Within HSE06@PBE, lead(II) oxide (space group P4/nmm, tetragonal) is found to have a theoretical smallest direct gap of 3.256 eV. Experimentally, it has a smallest direct gap of 2.84 eV (300 K, optical absorption).
YAl4N5 (space group I4/m) was studied in DFT-LDA, where its hole mass (harmonic mean over directions) equals 0.467 m_e.
The (0 0 1) surface plane of lithium scandium telluride LiScTe₄ (space group P2₁/c, monoclinic) (13.9 Å film) was studied in DFT (PBEsol), where its surface energy equals 0.33 J/m2.
A sheet of NaBiCl4 (space group C2/m) (1 layer) was studied in PBE+D3(BJ), where its mean distance to the nearest neighbour equals 2.731 Å, its height between the outermost atoms equals 3.114 Å, its lattice constant a equals 4.064 Å and its lattice constant b equals 7.114 Å.
intermetallic NbMo(1 0 0) (space group P2/m, monoclinic) (9.3 Å film) was studied in DFT (PBEsol), where its work function equals 3.81 eV.
tungsten diarsenide (space group C2/m, monoclinic) was studied in DFT (PBE), where its lattice constant a equals 9.167 Å, its lattice constant b equals 3.350 Å and its lattice constant c equals 7.743 Å. Experimentally, WAs2 (C2/m) has a = 9.085, b = 3.318, c = 7.69 Å (powder, X-ray diffraction, on the paper's own axes).
A neutral vacancy on the aluminum sublattice (V_Al) (4-fold site) in GaAl₂B₃N₆ (space group Cm, monoclinic) (36-atom cell) was studied in PBE+D3(BJ) (remark: doubtful: the moment doesn't fit the electron count, so bands are partly filled on this k-mesh), where its net spin moment of the cell equals 1.69 μB and its largest spin moment on one atom equals 0.489 μB.
A film, in (001) orientation, of tungsten molybdenum silicide W₂MoSi₆ (about 10 Å thick ({100} on the underlying tetragonal axes)) was studied in DFT-LDA, where its density of states within about 0.2 eV of the Fermi level equals 0.514 states/eV per atom.
Within PBE0@PBE, carbon dioxide(0001) (space group P3₁21, trigonal) (6.1 Å film) is found to have a theoretical smallest direct gap of 8.314 eV.
Within PBE+D3(BJ), an isolated sheet of ordered Hf₀.₅Zr₀.₅Se₂ (space group C2/m, monoclinic) (1 layer) is found to have a mean distance to the nearest neighbour of 2.677 Å, a height between the outermost atoms of 3.183 Å, a lattice constant a of 3.743 Å and a lattice constant b of 6.475 Å.
Zr3TiGaAl3 (space group Pm) was studied in r2SCAN meta-GGA, where its volume equals 18.3 Å³/atom.
Within DFT (PBE), intermetallic Fe₂PtCo(1 1 0) (space group Pmmm, orthorhombic) (8.5 Å film) is found to have a density of states within about 0.2 eV of the Fermi level of 0.847 states/eV per atom, a spin polarisation near the Fermi level of -61.60 % and a largest spin moment on one atom of 3.042 μB.